Compound & Space group & System & Functional & Remark & Result & experiment \\
\hline
ordered Hf$_{0.5}$Zr$_{0.5}$Au & P4mm & - & hybrid DFT (HSE06) & - & bulk modulus K 144 GPa & - \\
BaNi2Cd & R-3m & - & hybrid DFT (HSE06) & - & heat of formation -0.03 eV per atom & - \\
BeGeN2 & I-42d & - & TM & - & calculated smallest valence-to-conduction band gap at the same k-point 3.238 eV & BeGeN2 (Pmc21): band gap = 4.9 eV (powder, diffuse reflectance) \\
As$_{2}$Ga$_{3}$InP$_{2}$ & Amm2 & - & PET-MAD-S 1.6 (machine-learned potential) & - & cell volume per atom 22.9 Å3/atom & - \\
RuTi$_{2}$Zr & P4/mmm & - & DFT (r2SCAN) & - & phonon-limited basal-plane resistivity at 300 K 25.47 μΩ·cm; ρ$_{ph}$(300 K) along c 42.20 μΩ·cm; electron-phonon coupling constant λ 0.507; electron mean free path λ (300 K) 3.680 nm & - \\
YAlCO & R-3m & - & HSE12 & - & calculated smallest valence-to-conduction band gap at the same k-point 2.256 eV; direction-averaged hole mass m$_{h}$ (harmonic mean) 0.393 m0; Hill shear modulus 117.3 GPa; VRH Young's modulus 285.8 GPa; elastic constant C$_{11}$ 327.2 GPa; elastic constant C$_{12}$ 78.18 GPa & - \\
Au$_{5}$Ni & P4/mmm & cell parameters taken from Pt$_{5}$Ni & r2SCAN+SOC & - & DOS within ~0.2 eV of E$_{F}$ 0.397 states/eV per atom & - \\
Au$_{3}$Bi$_{2}$CsNa$_{2}$ & R-3m & - & DFT (PBEsol) & - & cell volume per atom 28.5 Å3/atom & - \\
YCo4Ga & F-43m & - & hybrid DFT (HSE06) & - & lowest q = 0 optical phonon frequency ν$_{opt}$ (minus sign if imaginary) 109.6 cm-1 & - \\
ZrSeTe & P63mc & - & HSE06+D3(BJ) & - & calculated band-gap energy 0.00 eV & - \\
CNbTa & P2$_{1}$/m & - & hybrid DFT (HSE06) & - & cell volume per atom 13.8 Å3/atom & - \\
Br$_{3}$LiSn & P2$_{1}$/m & - & DFT (r2SCAN) & - & cell volume per atom 32.2 Å3/atom & - \\
C$_{2}$TiW & Amm2 & - & DFT (r2SCAN) & - & calculated density 10.06 g/cm^3; nearest-neighbor distance averaged over all atoms 2.163 Å; cell length a 2.950 Å; lattice parameter b 5.565 Å; lattice parameter c 10.29 Å; average of the 6 shortest interatomic distances from the Ti site 2.219 Å & - \\
Au$_{2}$CsK$_{2}$P$_{2}$Rb & Pm & -1% isotropic strain within the (001) plane & DFT (PBEsol) & - & lowest q = 0 optical phonon frequency ν$_{opt}$ (minus sign if imaginary) 43.68 cm-1 & - \\
coesite (O$_{2}$Si) & - & - & DFT (PBEsol) & - & mean electronic dielectric constant ε$_{∞}$ 2.681; orientationally averaged refractive index in the long-wavelength limit 1.637 & refractive index = 1.52 (moganite, at 589 nm, mean index); O2Si (amorphous): electronic permittivity = 2.25 \\
Y3InN & Pm-3m & - & DFT (r2SCAN) & - & DOS within ~0.2 eV of E$_{F}$ 0.396 states/eV per atom; direction-averaged Drude plasma frequency 3.150 eV; ρ$_{0λ}$ averaged over transport directions 22.83 10⁻¹⁶ Ω m² & - \\
GeNa$_{2}$S$_{3}$SeZn & Cm & - & MS-B86bl & doubtful: it includes the strain energy of another functional's geometry & heat of formation -0.74 eV per atom & - \\
FeO$_{3}$Sr$_{2}$ & Immm & - & PET-OMat-S (machine-learned potential) & without LO-TO splitting & highest-frequency Γ mode without LO–TO splitting 541 cm-1 & - \\
KIrS2 & R-3m & - & optB88-vdW & - & heat of formation -0.69 eV per atom & - \\
RhTa$_{2}$V & P4/mmm & - & DFT (r2SCAN) & - & cell length a 3.148 Å; lattice parameter c 6.313 Å; calculated density 13.69 g/cm^3; nearest-neighbor distance averaged over all atoms 2.713 Å & - \\
RuTeY$_{2}$ & R-3m & - & DFT (PBEsol) & without LO-TO splitting & highest-frequency Γ mode without LO–TO splitting 187 cm-1 & - \\
In$_{3}$PTe$_{4}$Zn & P1 & - & WC & doubtful: it includes the strain energy of another functional's geometry & heat of formation -0.29 eV per atom & - \\
Al5As3Sb2 & Imm2 & on the lattice of Ga5As3Sb2 & HISS+SOC & - & calculated smallest valence-to-conduction band gap at the same k-point 1.551 eV & - \\
Al$_{2}$In$_{2}$N$_{7}$Sc$_{3}$ & R-3m & ε$_{biax}$ = +2% in the (0001) plane, all other strains zero & PET-OMat-S (machine-learned potential) & - & lowest q = 0 optical phonon frequency ν$_{opt}$ (minus sign if imaginary) 67.36 cm-1 & - \\
La4Se3SAt4 & Cm & - & HSE06+D3(BJ) & - & electron effective mass m* 1.07 m0 & - \\
Al$_{3}$LaPd$_{2}$ & P6/mmm & - & hybrid DFT (HSE06) & - & DOS within ~0.2 eV of E$_{F}$ 0.386 states/eV per atom & - \\
CdF$_{6}$K$_{2}$Zn & Fm-3m & - & PET-MAD-S 1.6 (machine-learned potential) & without LO-TO splitting & highest-frequency Γ mode without LO–TO splitting 533 cm-1 & - \\
Ag$_{2}$C$_{3}$CuN$_{3}$S$_{3}$ & Cm & +1.2% isotropic strain within the (001) plane & DFT (r2SCAN) & - & calculated smallest valence-to-conduction band gap at the same k-point 2.645 eV & - \\
AsLa$_{2}$Te & P4/mmm & - & DFT (LDA) & - & cell volume per atom 30.2 Å3/atom & - \\
CuOSc$_{2}$ & R3m & - & hybrid DFT (HSE06) & - & DOS within ~0.2 eV of E$_{F}$ 0.509 states/eV per atom; Fermi-surface average of v$_{F}$ 2.927 10⁵ m/s & - \\
In$_{6}$Si$_{5}$ & R-3c & - & DFT (PBEsol) & - & cell volume per atom 23.5 Å3/atom & - \\
HfO$_{3}$Zn & R-3 & - & DFT (r2SCAN) & - & cell length a 5.334 Å; lattice parameter c 14.04 Å; calculated density 8.407 g/cm^3; nearest-neighbor distance averaged over all atoms 2.032 Å & - \\